The (001) surface of K (space group Im-3m) (10.4 Å film) was studied in DFT (r2SCAN) (remark: doubtful), where its average distance from each atom to its closest neighbor equals 4.644 Å and its minimum atomic pair distance r_min equals 4.614 Å.
Within DFT (r2SCAN), CdSb-type zinc monoantimonide is found to have an average volume per atom of 24.4 A^3/atom. As measured, ZnSb (Pbca) has a volume of 24.41 Å³/atom (diffraction).